Calculations on tetragonal KLi<sub>2</sub>SeCl in I4mm with SCAN+rVV10 yield a computed band gap of 3.24 eV. With rev-vdW-DF2, we obtain for half-Heusler TaIrSn an electron effective mass of 0.28 m_e. With r²SCAN+D3(BJ), we obtain for monoclinic TaNbO<sub>2</sub>Br<sub>4</sub>I<sub>2</sub> in Cm (+0.8% uniaxial strain along [001]) (remark: without LO-TO splitting) a highest zone-center phonon of 413 cm-1. With r2SCAN, we obtain for monoclinic Ca-Pd-Zn-Hg compound Ca<sub>4</sub>Pd<sub>4</sub>ZnHg in C2/m a lowest optical phonon at the zone centre (negative if imaginary) of 44.33 cm⁻¹. With HISS, we obtain for Ba2SrRuSe6 in R-3 (remark: doubtful) a volume of 29.5 Å³/atom. Calculations on tetragonal ordered BaSe<sub>0.5</sub>Te<sub>0.5</sub> in P4/mmm with r2SCAN yield a volume of 40.6 Å³/atom. With PET-OMat-S (machine-learned potential), we obtain for monoclinic V-Nb compound VNb<sub>4</sub> in C2/m (remark: without LO-TO splitting) a highest zone-center phonon of 197 cm-1. With MS-B86bl, we obtain for tetragonal Mg-Ir-Mn-Cu compound Mg<sub>8</sub>Ir<sub>2</sub>MnCu in P422 (remark: not the ground state) a density of states within about 0.4 eV of the Fermi level of 0.486 states/eV per atom, a spin polarisation near the Fermi level of -27.68 % and a largest spin moment on one atom of 3.959 μB. Calculations on orthorhombic ordered Zr<sub>0.5</sub>Ti<sub>1.5</sub>N in Imma (at 2 GPa) with r2SCAN yield a lowest optical phonon at the zone centre (negative if imaginary) of 67.56 cm⁻¹. Calculations on rhombohedral HgSbAs in R3m with PBEsol+D3 yield a density of states within about 0.2 eV of the Fermi level of 0.301 states/eV per atom and a mean Fermi velocity of 7.937 10⁵ m/s. Calculations on NiGa2S4 in C2/m (-4.5% uniaxial strain along [010], other dimensions held) with OFR2 yield a magnetic moment of 0.00 μB/atom. Calculations on monoclinic Y<sub>2</sub>SSe<sub>2</sub> in C2/m with PBEsol yield a volume of 26.7 Å³/atom. Calculations on cubic Hf-Ru-Al compound HfRuAl<sub>2</sub> in F-43m with GLLB-SC yield a hole mass (harmonic mean over directions) of 0.495 m_e. Experiment gives unstrained VB (Cmcm) a volume of 9.16 Å³/atom (295 K, diffraction). Calculations on CrB-type VB in Cmcm (-0.8% uniaxial strain along [010]) with HISS yield a volume of 8.6 Å³/atom. Calculations on La2Rh3Ge in R-3m with rSCAN yield a density of states within about 0.2 eV of the Fermi level of 0.478 states/eV per atom. Calculations on hexagonal Fe-Sn-Pb compound Fe<sub>3</sub>Sn<sub>2</sub>Pb in P-6m2 with r2SCAN yield a formation energy of 0.16 eV/atom.